compound, symmetry, functional, volume per atom [A^3/atom], experiment
iridarsenite (IrAs2), -, revPBE, 18, volume 17.34 Å³/atom (diffraction)
Ag2MoI4O14, C2/c, r2SCAN, 15, "volume 14.80 Å³/atom (293 K, diffraction)"